Computed values

Formula & Space group & Case & lab value & Theory & Remark & Result \\
\hline
MgCd3S2Se2 & Cmmm, no. 65 & -0.5% uniaxial strain along [010] & - & r²SCAN & - & volume 21.1 Å³ per atom \\
strontium tantalum titanium oxide (Sr3Ta2TiO9) & P-3m1, no. 164 & -0.8% uniaxial strain along [11-20] & - & GGA-PBEsol & - & calculated band gap 0.00 eV \\
NaNbO3 & P4mm & +3.6% shear strain between [001] and [110] & - & HSE06 & - & mean distance to the nearest neighbour 1.991 Å; shortest distance from O to its first shell of neighbours 1.823 Å; longest distance from O to its first shell of neighbours 2.022 Å \\
MnPtNiGa & F-43m & at 12 GPa & - & LDA & - & net moment 0.96 μB per atom \\
iron hafnium silicide (FeHf2Si2) & Immm, no. 71 & - & - & SevenNet-0 (machine-learned potential) & - & shear modulus (Hill average) 62.47 GPa; Young's modulus (Hill average) 166.6 GPa; Poisson's ratio (Hill average) 0.334; longitudinal speed of sound in a polycrystal 5.015 km/s; transverse speed of sound in a polycrystal 2.505 km/s; elastic Debye temperature 334.5 K \\
CO2 phase I & - & - & volume = 14.82 Å³/atom (150 K, diffraction) & rev-vdW-DF2 & - & volume 14.2 Å³ per atom \\
MnO & Cm & - & MnO (Fm-3m): ordered moment = 4.79 μB (for Mn) & r²SCAN & - & largest spin moment on one atom 4.337 μB \\
UPdSb & P63/mmc & - & - & HSE06 & - & spin polarisation near the Fermi level 46.24 %; largest spin moment on one atom 2.437 μB \\
β-WO3 & Pbcn, no. 60 & - & WO3 (P21/c): electron mass = 0.9 m_e (298 K, approximate value) & r2SCAN+SOC & - & mean electron mass 0.42 electron masses \\
Pt3V2S6Se4 & P3m1, no. 156 & - & - & r2SCAN+D3(BJ) & - & energy of formation -0.64 eV per atom \\
WNiCoCu intermetallic & F-43m, no. 216 & - & - & LDA & - & mean Fermi velocity 1.773 10⁵ m/s \\
Al2Pt2CoCrTi2 & Pmmm, no. 47 & - & - & GGA-PBEsol & - & density 9.939 g/cm³; mean distance to the nearest neighbour 2.570 Å \\
delafossite CuScO2 & R-3m, no. 166 & +3% biaxial strain in the (11-20) plane & unstrained CuScO2 (3-layer polytype, R-3m): optical gap = 3.88 eV (powder, UV-vis absorption spectra) & r²SCAN & - & calculated band gap 2.38 eV \\
Pd2Al intermetallic & I4/mcm, no. 140 & - & - & PBEsol+SOC & doubtful: it includes the strain energy of another functional's geometry & energy of formation -0.67 eV per atom \\
mercury zinc sulfide (Hg2Zn5S7) & I-4m2, no. 119 & -1% biaxial strain in the (001) plane & - & HSE06 & - & volume 21.4 Å³ per atom \\
ZrTiIr6 intermetallic & Fm-3m, no. 225 & +1.6% uniaxial strain along [001], other dimensions held & - & revTPSS & - & density of states within about 0.2 eV of the Fermi level 0.744 states/eV per atom \\
TiGeSe & P4/nmm, no. 129 & +1% uniaxial strain along [100] & - & BEEF-vdW & - & volume 17.6 Å³ per atom \\
titanium ruthenium silicide (TiRu2Si) & Fm-3m, no. 225 & +1% uniaxial strain along [110], other dimensions held & - & r²SCAN & - & mean distance to the nearest neighbour 2.583 Å; shortest distance from Ru to its first shell of neighbours 2.582 Å; longest distance from Ru to its first shell of neighbours 2.602 Å \\
Al3NbMo4 & P4/mmm & - & - & mTASK & - & density of states within about 0.2 eV of the Fermi level 0.507 states/eV per atom \\
Sn4SO7 & R3, no. 146 & - & - & r²SCAN & - & volume 12.1 Å³ per atom \\
TlLi2BiCl6 & R-3 & - & - & HSE06 & - & calculated band gap 4.28 eV \\
scandium indium aluminum nitride (ScInAl2N4) & P3m1, no. 156 & -3% uniaxial strain along [0001], other dimensions held & - & PET-OMat-S (machine-learned potential) & - & energy relative to the unstrained cell 9.831 meV/atom; uniaxial stress, positive in tension -8.042 GPa \\
CaZn & Cmcm & +3.6% shear strain between [100] and [010] & - & GGA-PBEsol & doubtful & mean Fermi velocity 4.468 10⁵ m/s \\
trirutile-type Ta2MgO6 & - & -1.5% uniaxial strain along [110] & unstrained Ta2MgO6 (P42/mnm): volume = 11.38 Å³/atom (diffraction) & HSE06 & - & volume 11.3 Å³ per atom \\